PdNiSi2 (space group Pmn21) by DFT-LDA -> a 3.376 angstrom, length of lattice vector b 5.330 angstrom, cell parameter along the c axis 5.775 angstrom, density ρ 7.072 g cm⁻³, ⟨d_NN⟩ 2.314 angstrom, smallest interatomic separation 2.312 angstrom
WMoS2Se2 (space group P-3m1), Ta substituting for W, 1 in 6 by PBE+D3(BJ) -> a 3.229 angstrom, cell parameter along the c axis 24.61 angstrom, avg. dopant–NN distance (6 neighbors) 2.499 angstrom, per-atom volume change ΔV/V_0 0.030 %
Cd2ZnS3 (space group P3m1) by GGA-PBE -> a 4.071 angstrom, cell parameter along the c axis 20.14 angstrom
triclinic Ca1 P4 Sr1 Zn4 (space group P1̄), substitutional Al on the Zn site (site 2 of 2), 1 in 12 by r²SCAN -> a 4.062 angstrom, length of lattice vector b 7.056 angstrom, cell parameter along the c axis 8.014 angstrom, avg. dopant–NN distance (4 neighbors) 2.393 angstrom, per-atom volume change ΔV/V_0 0.291 %
orthorhombic S3 Sb4 Se3 (space group Pmn2₁) by r2SCAN+D3(BJ) -> a 3.909 angstrom, length of lattice vector b 11.73 angstrom, cell parameter along the c axis 11.38 angstrom, density ρ 5.219 g cm⁻³, ⟨d_NN⟩ 2.561 angstrom, average layer-to-layer distance 5.868 angstrom
tetragonal Ba1 Cd1 F1 P1 (space group P4/nmm) by r²SCAN -> a 4.347 angstrom, cell parameter along the c axis 9.527 angstrom, density ρ 5.529 g cm⁻³, ⟨d_NN⟩ 2.675 angstrom, smallest interatomic separation 2.644 angstrom [experiment: a = 4.33 Å (powder)]
orthorhombic Fe1 H1 Se2 (space group Pnnm), substitutional Mg on the Fe site, under +0.8% of biaxial strain in the (001) plane (on the ordered crystal's own axes), 25% Mg by GGA-PBEsol -> a 5.243 angstrom, length of lattice vector b 5.842 angstrom, cell parameter along the c axis 3.759 angstrom, avg. dopant–NN distance (6 neighbors) 2.552 angstrom, per-atom volume change ΔV/V_0 4.571 %
orthorhombic Bi1 Ga4 Sb3 (space group Pmm2) by GGA-PBEsol -> a 4.366 angstrom, length of lattice vector b 8.749 angstrom, cell parameter along the c axis 6.142 angstrom, density ρ 6.037 g cm⁻³, ⟨d_NN⟩ 2.659 angstrom, mean Ga–neighbor distance (4 nearest neighbors) 2.671 angstrom
monoclinic Ge3 Ni4 Pt4 Si5 (space group Pm), substitutional Fe on the Ni site (next to 4 Pt and 6 Si), 1 in 8 by GGA-PBEsol -> a 5.360 angstrom, length of lattice vector b 3.497 angstrom, cell parameter along the c axis 11.81 angstrom, avg. dopant–NN distance (10 neighbors) 2.544 angstrom, per-atom volume change ΔV/V_0 -0.314 %
WC-type tantalum nitride, substitutional S on the N site, 1 in 18 by r²SCAN -> a 2.960 angstrom, cell parameter along the c axis 2.906 angstrom, avg. dopant–NN distance (6 neighbors) 2.339 angstrom, per-atom volume change ΔV/V_0 2.381 %
monoclinic Hf1 N2 Ti1 (space group C2/m), substitutional W on the Hf site, 12.5% W by GGA-PBEsol -> a 10.19 angstrom, length of lattice vector b 3.078 angstrom, cell parameter along the c axis 5.342 angstrom, avg. dopant–NN distance (6 neighbors) 2.189 angstrom, per-atom volume change ΔV/V_0 -1.025 %
As2 Ga5 Sb3, thin film exposing the (100) face, about 8 Å thick ({110} on the underlying cubic axes) by GGA-PBEsol -> a 5.908 angstrom, length of lattice vector b 21.01 angstrom, ⟨d_NN⟩ 2.518 angstrom, thickness between the outermost atoms 7.092 angstrom
trigonal Li2 Mn1 O2 (space group P3̄m1) by GGA-PBEsol -> a 3.167 angstrom, cell parameter along the c axis 5.235 angstrom, density ρ 3.681 g cm⁻³, ⟨d_NN⟩ 1.996 angstrom, smallest interatomic separation 1.936 angstrom [experiment: a = 3.195, c = 5.303 Å (diffraction)]
AgSn2 (space group Fm-3m) by GGA-PBE -> a 6.794 angstrom, density ρ 7.313 g cm⁻³, ⟨d_NN⟩ 2.942 angstrom, smallest interatomic separation 2.942 angstrom
tetragonal Cu₂Sb (dicopper antimonide) (space group P4/nmm) by GGA-PBEsol -> a 3.957 angstrom, cell parameter along the c axis 6.053 angstrom [experiment: a = 3.99, c = 6.09 Å (Cu2Sb type)]
rhombohedral Al3 As3 Bi1 Ga1 (space group R3m) by r²SCAN -> a 4.128 angstrom, cell parameter along the c axis 40.59 angstrom